Task: estimate the HSE06 result for ordered CdS0.2Se0.8 (I-4).
Answer: length of lattice vector a 9.630 Å, unit-cell edge length c 6.092 Å, mass per unit volume 5.349 g/cm3, mean nearest-neighbor separation 2.607 Å and minimum atomic pair distance r_min 2.559 Å

Task: estimate the HSE06 result for bromine at the oxygen position (4-fold site) in bridgmanite (magnesium metasilicate) (Pnma) (1-in-24 replacement).
Answer: length of lattice vector a 4.951 Å, cell length b 7.312 Å, unit-cell edge length c 4.803 Å, ⟨d_NN⟩ (dopant site, 4-fold coordination) 2.318 Å and atomic volume change ΔΩ/Ω_0 7.564 %

Task: estimate the r²SCAN result for Al1 Ga5 Y1 (P4/mmm).
Answer: length of lattice vector a 4.519 Å and unit-cell edge length c 6.652 Å

Task: estimate the r²SCAN result for tin at the indium position in C2 Hf4 In1 Mg1 (P-6m2) (1-in-4 replacement).
Answer: length of lattice vector a 3.298 Å, unit-cell edge length c 15.19 Å, ⟨d_NN⟩ (dopant site, 12-fold coordination) 3.211 Å and atomic volume change ΔΩ/Ω_0 -0.172 %

Task: estimate the r²SCAN result for fluorine at the nitrogen position (site 2 of 2) in C1 N2 Nb6 (P312) (1-in-6 replacement).
Answer: length of lattice vector a 5.355 Å, unit-cell edge length c 4.994 Å, ⟨d_NN⟩ (dopant site, 6-fold coordination) 2.279 Å and atomic volume change ΔΩ/Ω_0 1.211 %

Task: estimate the r²SCAN result for Br2 F12 Pb7 (P-6).
Answer: length of lattice vector a 10.35 Å and unit-cell edge length c 4.010 Å
Experimentally, it has a = 10.356, c = 4.022 Å (293 K, diffraction).

Q: What does r²SCAN give for PbZrF6 (lead hexafluorozirconate) (Fm-3m)?
A: The length of lattice vector a is 8.943 Å, the mass per unit volume is 3.830 g/cm3, the mean nearest-neighbor separation is 2.073 Å and the average distance between Pb and its 6 nearest neighbours is 2.453 Å.
Experimentally, PbZrF6 (Cmme) has a density of 5.9 g/cm³.

Task: estimate the r²SCAN result for Ru4 Ti5 W1 (P4/mmm).
Answer: length of lattice vector a 3.072 Å, unit-cell edge length c 15.60 Å, mass per unit volume 9.333 g/cm3, mean nearest-neighbor separation 2.662 Å and minimum atomic pair distance r_min 2.644 Å